Calculated properties

| Compound | Symmetry | System | Theory | Remark | Result | experiment |
|---|---|---|---|---|---|---|
| TiTa₃O₈ | #10 | - | DFT (PBEsol) | - | volume per atom 11.4 Å^3/atom | - |
| rock-salt HfN | Fm-3m | - | r2SCAN meta-GGA | - | density 13.93 g/cm^3; a 4.511 angstrom | density 13.7 g/cm³, a = 4.52 Å (experimental value quoted from Structure Reports) |
| ordered CoNiSi₀.₇₅Ge₀.₂₅ | #6 | +1% [010] uniaxial strain | GFN1-xTB (tight binding) | - | energy relative to the unstrained structure 0.163 meV atom⁻¹; σ_uniaxial (tensile > 0) 0.470 GPa | - |
| akimotoite (magnesium metasilicate) | #148 | (0001)-plane biaxial strain: -1% | DFT (PBEsol) | - | energy relative to the unstrained structure 3.063 meV atom⁻¹; mean in-plane stress σ_∥ (positive = tensile) -5.532 GPa | - |
| CaFe₂P₂ | #139 | - | DFT (PBEsol) | - | (ρλ)_c 12.82 10⁻¹⁶ Ω m² | - |
| vanadium(II) sulfide | #166 | - | DFT (PBE) | - | magnetic moment 0.00 μ_B/atom | - |
| MgZnSSe | P3m1 | at 3 GPa | DFT (PBEsol) | - | conduction-band effective mass 0.18 m_0 | - |
| 2H-WSSe | - | +2% equibiaxial strain in (0001), other strain components zero | r2SCAN meta-GGA | - | calculated lowest direct bandgap 1.596 eV | WSSe (alloy, P63/mmc): optical gap 1.77 eV (1 layer, micro-photoluminescence peak) |
| TaNbO₅ | #6 | -0.75% [100] uniaxial strain | PBE0 | - | calculated band-gap energy 3.76 eV | - |
| TiWCo₄ | #216 | (111)-plane biaxial strain: +1.5% | DFT (PBE) | - | a 6.662 angstrom; density 10.50 g/cm^3; average nearest-neighbour interatomic distance 2.461 angstrom; smallest first-neighbour distance of titanium 2.728 angstrom; longest Ti–neighbour distance in the first coordination sphere 2.891 angstrom; (111) out-of-plane strain -1.034 % | - |
| La₂AsO₂ | #139 | - | MACE-MPA-0 (machine-learned potential) | - | second-order elastic constant C44 28.69 GPa; ν (Hill average) 0.332; polycrystalline longitudinal sound velocity 4.824 km/s; speed of sound (shear waves, polycrystal) 2.419 km/s; θ_D^el 294.7 K | - |
| HfGeSi₂O₈ | #6 | - | DFT (PBEsol) | - | volume per atom 9.4 Å^3/atom | - |
| MoRu | #38 | - | DFT (PBEsol) | - | E_f 0.17 eV atom⁻¹ | - |
| ordered InAs₀.₇₅P₀.₂₅ | #215 | - | DFT (PBE) | doubtful | shear modulus (VRH average) 19.94 GPa; aggregate Young's modulus Y (VRH) 52.94 GPa; second-order elastic constant C11 69.75 GPa; second-order elastic constant C12 41.86 GPa; second-order elastic constant C44 25.34 GPa; ν (Hill average) 0.328 | - |
| GaPbTe | #166 | - | SevenNet-l3i5 (machine-learned potential) | doubtful: it includes the strain energy of another functional's geometry | E_f -0.06 eV atom⁻¹ | - |
| ordered AlSe₀.₂₅S₀.₇₅ | #156 | constrained to the Ga₄SeS₃ lattice | revPBE+D3(BJ) | - | conduction-band effective mass 0.46 m_0 | - |
| Co₃Ag₂Cu | #156 | (0001)-plane biaxial strain: +0.8% | DFT (PBE) | - | volume per atom 13.6 Å^3/atom | - |
| ordered RuP₀.₅As₀.₅ | #26 | under +6.75% shear between [010] and [001] | PW91 | - | D(E) averaged from about 0.2 eV below to about 0.2 eV above E_F 0.552 states/eV per atom | - |
| BiInS₃ | #161 | - | DFT (PBEsol) | - | θ_D^el 193.1 K | - |
| CuPt-ordered Ga2AsSb | R3m | - | DFT (PBE) | - | volume per atom 27.3 Å^3/atom | - |
| B2 ZnTi | - | - | WC | - | calculated band-gap energy 0.00 eV | - |
| VWN₂ | #44 | -3% strain along the [100] axis, no transverse cell relaxation | r²SCAN+rVV10 | - | D(E) averaged from about 0.2 eV below to about 0.2 eV above E_F 0.475 states/eV per atom; average Fermi velocity 4.339 10⁵ m/s | - |
| ScNbMo₂Fe₂ | #44 | +1% [010] uniaxial strain | TPSS | - | calculated band-gap energy 0.00 eV | - |
| LuTa₃O₉ | #11 | (100)-plane biaxial strain: -0.75% | r2SCAN meta-GGA | - | energy relative to the unstrained structure 1.622 meV atom⁻¹; mean in-plane stress σ_∥ (positive = tensile) -2.438 GPa | - |